Relaxed structures from a DFT study of interstitial Fe in WS2 (P63/mmc)

They can include metastable forms and reference structures, such as a clean host or a free molecule. Learned potentials proposed many of the starting structures, and made any amorphous part.

A periodic cell (FeS36W18, charge +1, atomic moments summing to 2.9 μB), relaxed in r2SCAN+rVV10:
55
Lattice="9.5115 0 0 4.7557 8.2372 0 0 0 12.4942" pbc="T T T"
S 1.568 0.909 1.595
S 4.758 0.92 1.576
S 7.941 0.915 1.595
S 3.171 3.668 1.575
S 6.345 3.669 1.574
S 9.513 3.664 1.584
S 4.76 6.428 1.596
S 7.926 6.414 1.586
S 11.103 6.415 1.585
W 3.176 1.836 3.135
W 6.329 1.837 3.138
W 4.752 4.567 3.137
W 7.924 4.577 3.142
W 11.096 4.578 3.14
W 9.51 7.325 3.141
W 9.508 1.843 3.166
W 6.349 7.316 3.168
W 12.671 7.319 3.166
S 1.598 0.927 4.707
S 4.757 0.927 4.698
S 7.917 0.927 4.708
S 3.177 3.663 4.698
S 6.339 3.664 4.699
S 9.515 3.675 4.708
S 4.757 6.399 4.709
S 7.938 6.407 4.71
S 11.092 6.408 4.708
S 3.175 1.83 7.78
S 6.328 1.83 7.778
S 9.51 1.838 7.779
S 4.752 4.562 7.779
S 7.928 4.573 7.788
S 11.09 4.574 7.79
S 6.349 7.311 7.78
S 9.509 7.311 7.79
S 12.669 7.31 7.781
W 1.596 0.919 9.322
W 4.757 0.912 9.347
W 7.918 0.921 9.32
W 3.171 3.66 9.348
W 6.343 3.66 9.346
W 4.759 6.394 9.322
W 7.938 6.401 9.35
W 9.514 3.67 9.35
W 11.091 6.401 9.352
S 3.164 1.822 10.903
S 6.341 1.823 10.902
S 9.507 1.809 10.892
S 4.754 4.573 10.903
S 7.921 4.568 10.913
S 11.096 4.569 10.912
S 6.326 7.323 10.893
S 9.509 7.318 10.911
S 12.698 7.329 10.892
Fe 14.263 8.232 12.491

A periodic cell (FeS76W38, charge +1, atomic moments summing to 2.9 μB), relaxed in r2SCAN+rVV10:
115
Lattice="-11.0967 -8.2372 0 -12.6819 5.4914 0 -6.341 0 -12.4942" pbc="T T T"
S -15.862 -7.325 -10.893
S -23.782 -4.571 -10.92
S -20.61 -4.571 -10.918
S -17.436 -4.578 -10.911
S -14.264 -4.569 -10.919
S -25.36 -1.827 -10.919
S -22.193 -1.828 -10.923
S -19.022 -1.831 -10.921
S -15.851 -1.83 -10.92
S -12.68 -1.824 -10.921
S -9.507 -1.823 -10.912
S -23.775 0.921 -10.921
S -20.609 0.915 -10.919
S -17.436 0.914 -10.918
S -14.272 0.92 -10.92
S -11.102 0.92 -10.918
S -7.917 0.915 -10.894
S -19.021 3.674 -10.893
S -15.857 3.667 -10.91
W -14.251 -6.393 -9.352
W -25.365 -3.655 -9.354
W -22.195 -3.655 -9.359
W -19.022 -3.659 -9.354
W -15.85 -3.659 -9.354
W -12.676 -3.653 -9.359
W -23.774 -0.909 -9.359
W -20.607 -0.915 -9.359
W -17.436 -0.917 -9.358
W -14.266 -0.911 -9.359
W -11.095 -0.909 -9.354
W -22.189 1.836 -9.355
W -19.022 1.817 -9.351
W -15.855 1.834 -9.354
W -12.686 1.836 -9.358
W -9.526 1.842 -9.351
W -17.437 -6.392 -9.323
W -7.935 -0.917 -9.324
W -17.428 4.574 -9.322
S -15.839 -7.311 -7.781
S -20.612 -4.569 -7.792
S -17.436 -4.559 -7.782
S -14.26 -4.568 -7.792
S -11.096 -4.573 -7.796
S -25.357 -1.824 -7.792
S -22.192 -1.827 -7.796
S -19.023 -1.827 -7.795
S -15.85 -1.826 -7.795
S -12.683 -1.825 -7.795
S -9.523 -1.832 -7.782
S -20.609 0.912 -7.792
S -17.436 0.911 -7.791
S -14.268 0.917 -7.795
S -11.104 0.921 -7.791
S -7.938 0.926 -7.781
S -19.023 3.65 -7.78
S -15.84 3.657 -7.781
S -12.68 3.665 -7.795
S -17.439 -6.411 -4.7
S -14.279 -6.403 -4.713
S -11.096 -6.396 -4.714
S -22.182 -3.671 -4.714
S -19.015 -3.667 -4.703
S -15.851 -3.662 -4.699
S -12.683 -3.657 -4.703
S -9.51 -3.658 -4.702
S -20.596 -0.913 -4.712
S -17.436 -0.921 -4.699
S -14.27 -0.92 -4.699
S -11.096 -0.919 -4.699
S -7.927 -0.919 -4.699
S -4.763 -0.921 -4.703
S -19.024 1.827 -4.698
S -15.859 1.822 -4.702
S -12.683 1.813 -4.713
S -9.507 1.823 -4.703
S -14.28 4.565 -4.714
W -12.692 -7.32 -3.172
W -22.184 -1.829 -3.17
W -12.682 3.646 -3.172
W -20.593 -4.588 -3.143
W -17.433 -4.582 -3.136
W -14.265 -4.58 -3.141
W -11.097 -4.563 -3.143
W -7.93 -4.582 -3.139
W -19.024 -1.837 -3.14
W -15.853 -1.835 -3.135
W -12.684 -1.829 -3.136
W -9.512 -1.831 -3.135
W -6.346 -1.836 -3.135
W -17.443 0.907 -3.135
W -14.27 0.913 -3.14
W -11.097 0.914 -3.14
W -7.924 0.909 -3.136
W -4.755 0.909 -3.14
W -15.869 3.647 -3.143
S -14.262 -6.413 -1.584
S -11.098 -6.421 -1.601
S -22.202 -3.661 -1.601
S -19.017 -3.666 -1.576
S -15.848 -3.666 -1.574
S -12.683 -3.66 -1.576
S -9.51 -3.661 -1.575
S -6.345 -3.667 -1.574
S -20.612 -0.923 -1.583
S -17.439 -0.922 -1.574
S -14.269 -0.915 -1.574
S -11.097 -0.915 -1.574
S -7.926 -0.918 -1.571
S -4.76 -0.919 -1.576
S -15.856 1.823 -1.576
S -12.683 1.832 -1.584
S -9.509 1.825 -1.576
S -6.337 1.825 -1.574
S -14.258 4.579 -1.602
Fe -12.685 5.487 0

A periodic cell (FeS36W18, charge -2), relaxed in HSE06:
55
Lattice="9.5115 0 0 4.7557 8.2372 0 0 0 12.4942" pbc="T T T"
Fe 3.162 1.831 0.533
S 1.525 0.883 1.518
S 4.806 0.895 1.522
S 3.178 3.715 1.523
S 7.924 0.93 1.603
S 6.345 3.664 1.58
S 9.513 3.662 1.579
S 4.765 6.401 1.6
S 7.927 6.407 1.581
S 11.094 6.405 1.6
W 3.167 1.831 3.128
W 6.334 1.853 3.148
W 4.771 4.563 3.148
W 7.925 4.574 3.133
W 11.08 4.563 3.146
W 9.492 7.31 3.147
W 12.678 7.316 3.132
W 9.505 1.848 3.151
W 6.352 7.305 3.151
S 1.598 0.922 4.681
S 4.743 0.92 4.682
S 7.923 0.912 4.686
S 3.169 3.652 4.684
S 6.352 3.667 4.697
S 9.505 3.664 4.693
S 4.755 6.408 4.687
S 7.926 6.399 4.692
S 11.096 6.407 4.683
S 3.171 1.831 7.817
S 6.349 1.837 7.805
S 9.503 1.832 7.803
S 4.769 4.577 7.806
S 7.932 4.579 7.829
S 11.086 4.581 7.806
S 6.335 7.312 7.802
S 9.516 7.31 7.805
S 12.68 7.32 7.821
W 1.569 0.903 9.343
W 4.779 0.901 9.343
W 3.171 3.689 9.345
W 7.929 0.925 9.365
W 6.343 3.659 9.365
W 9.527 3.652 9.367
W 4.766 6.405 9.364
W 7.927 6.429 9.366
W 11.091 6.403 9.361
S 3.166 1.83 10.923
S 6.33 1.824 10.915
S 9.521 1.817 10.919
S 4.749 4.569 10.913
S 7.93 4.58 10.908
S 11.105 4.573 10.918
S 6.335 7.334 10.92
S 9.515 7.33 10.917
S 12.679 7.319 10.911
